Formula	Space group	System	experiment	Functional	Remark	Result
La₃MnAlS₇	P6₃, No. 173	spin-paired calculation	-	HSE12	-	calculated smallest valence-to-conduction band gap at the same k-point 0.632 eV
ZnZrO₃	R3c, No. 161	constrained to the ZnTiO₃ lattice	-	mTASK	-	calculated smallest valence-to-conduction band gap at the same k-point 5.612 eV
Sn₇SSe₄Te₂	R3̄m, No. 166	constrained to the Pb₇SSe₄Te₂ lattice	-	r²SCAN	doubtful: the gap is so narrow that the bands may be crossed or inverted	calculated smallest valence-to-conduction band gap at the same k-point 0.034 eV
ZnSnGePAs	P1	+2% biaxial strain in the (001) plane, other dimensions held	-	LDA	doubtful: the gap is so narrow that the bands may be crossed or inverted	calculated smallest valence-to-conduction band gap at the same k-point 0.184 eV
Li₂Ba₂AsBi	P6̄m2, No. 187	-	-	PBE0	-	calculated smallest valence-to-conduction band gap at the same k-point 1.812 eV
Ba₄TaNbO₉	P3c1, No. 158	-	-	PBEsol	-	calculated smallest valence-to-conduction band gap at the same k-point 3.595 eV
SnO	I4/m	+2.4% biaxial strain in the (100) plane	unstrained SnO (P4/nmm): smallest direct gap = 2.5 eV	HSE06	-	calculated smallest valence-to-conduction band gap at the same k-point 1.990 eV
AgAlS₂	Pna2₁, No. 33	ε_[001] = +3%, uniaxial	unstrained AgAlS2 (I-42d): band gap = 3.13 eV (single crystal, room-temperature gap)	r2SCAN+SOC	-	calculated smallest valence-to-conduction band gap at the same k-point 2.526 eV
Bi₂WO₆	C2/m, No. 12	-	-	HSE06	-	calculated smallest valence-to-conduction band gap at the same k-point 3.143 eV
CsRbBrI	P4/mmm, No. 123	ε_[100] = -3%, uniaxial	-	B3PW91	-	calculated smallest valence-to-conduction band gap at the same k-point 5.402 eV
PbSnMgTe₃	Imm2, No. 44	-	-	GW (G0W0@HSE06)	-	calculated smallest valence-to-conduction band gap at the same k-point 1.357 eV
Tl₂Te	P3̄m1, No. 164	+3% equibiaxial strain in (0001)	-	HLE16	-	calculated smallest valence-to-conduction band gap at the same k-point 1.802 eV
MgCd2HgS4	I-42m	-	-	r²SCAN	-	calculated smallest valence-to-conduction band gap at the same k-point 1.608 eV
In₄Bi₂Se₉	P1̄, No. 2	-	-	HSE06+D3(BJ)	-	calculated smallest valence-to-conduction band gap at the same k-point 1.598 eV
AgAlGeS₄	I4̄, No. 82	ε_[001] = +1%, uniaxial	-	SCAN0	-	calculated smallest valence-to-conduction band gap at the same k-point 4.297 eV; median photon energy of the optical transitions 7.848 eV
InBr	Pm3̄m, No. 221	-	InBr (Cmcm): smallest direct gap = 2.33 eV (2 K, polarised reflection)	WC	-	calculated smallest valence-to-conduction band gap at the same k-point 0.944 eV